DFT results

Within LDA, rutile SnO2 [P42/mnm] (+0.75% biaxial strain in the (110) plane) is found to have a cell volume per atom of 12 Å^3/atom. In the lab, unstrained SnO2 (P42/mnm) shows a volume of 11.97 Å³/atom (diffraction).
Within PET-OMat-S (machine-learned potential), Zr4Sn2CN [P-3m1] is found to have a compression modulus of 129 GPa.
orthorhombic tridymite (silica) [C222$_1$, #20] (+4.5% uniaxial strain along [010], other dimensions held) was studied in r2SCAN, where its reciprocal of the direction-averaged inverse hole effective mass equals 2.464 m0, its energy difference ΔE with respect to the unstrained lattice equals 7.603 meV/atom and its longitudinal stress in uniaxial tension (+) or compression (−) equals 3.755 GPa.
A sheet of Hf2ZrS2Se4 (+2.25% uniaxial strain in its plane, at right angles to a shortest lattice vector) was studied in optB86b-vdW, where its EA equals 5.1 eV.
Ir2CoAl [P3m1] was studied in PBEsol, where its cell volume per atom equals 13 Å^3/atom.
Within LDA, Ge3SO6 [Cmcm] is found to have a theoretical band gap of 2.6 eV.
LiV4Cr3O12 [P1] was studied in PBE+U, where its maximum local spin moment equals 3.040 μB.
Hf$_3$N$_5$Ti$_2$ [R$\bar{3}$m, #166] was studied in PBE, where its cell volume per atom equals 11 Å^3/atom.